Calculated properties

Crystal; Symmetry; Case; Functional; Remark; Result; experiment
monoclinic Al1 O4 P1; P2_1; +2.4% (001) biaxial strain; DFT-PBEsol; -; lowest zone-center optical phonon frequency (negative if imaginary) -28.47 cm⁻¹; -
orthorhombic Cl4 Hg1 Na2; Cmmm; -; DFT-r2SCAN; -; largest normal-mode wavenumber at the simulation cell's Brillouin-zone center 209.3 cm⁻¹; -
triclinic Bi1 O5 Pb1 V1; P-1; -; DFT-r2SCAN; -; "lowest zone-center optical phonon frequency (negative if imaginary) 42.38 cm⁻¹; direction-averaged optical dielectric constant 4.848; polarization-averaged long-wavelength refractive index 2.202"; -
monoclinic Bi1 F1 O2 Pb1; P2_1/m; under uniaxial strain of +1.5% in the [001] direction, other dimensions fixed; DFT-r2SCAN; -; total (electronic + ionic) dielectric constant 29.2; -
CuAl2BiSe2; I-4m2; -; DFT-PBEsol; without LO-TO splitting; highest-frequency Γ mode without LO–TO splitting 355 cm⁻¹; -
orthorhombic Si2 Sr1; Pnma; -; PET-OMAD-S (machine-learned potential); -; E_form -0.36 eV/atom; Si2 Sr1 (I41/amd): formation enthalpy = -0.4177 eV/atom (298 K, Knudsen effusion mass spectrometry and weight loss)
Sr3CaBr8; I4/mmm; -; SevenNet-0 (machine-learned potential); -; "C44 4.83 GPa; ν_VRH 0.360; polycrystalline longitudinal elastic wave velocity vl 3.283 km/s; transverse elastic wave velocity in the polycrystal 1.537 km/s; ΘD (elastic) 159.5 K"; -
monoclinic Fe5 Ga1; C2/m; uniaxial strain ∥ [010]: +2.4%; PET-OMat-S (machine-learned potential); -; lowest zone-center optical phonon frequency (negative if imaginary) 118.0 cm⁻¹; -
monoclinic Pb3 Se1 Te2; C2/c; -; PET-OMat-S (machine-learned potential); -; E_form -0.46 eV/atom; -
CsClF2; R-3m; -; PET-MAD-S 1.6 (machine-learned potential); -; E_form -1.81 eV/atom; -
tetragonal AgInS2; -; -1.5% (001) biaxial strain; DFT (LDA); -; volume 23.2 A^3/atom; unstrained AgInS2 (I-42d): volume = 24.16 Å³/atom (diffraction)
triclinic K1 S1 Se2 Sn1; P-1; -; DFT-PBEsol; doubtful; total (electronic + ionic) dielectric constant 12.9; -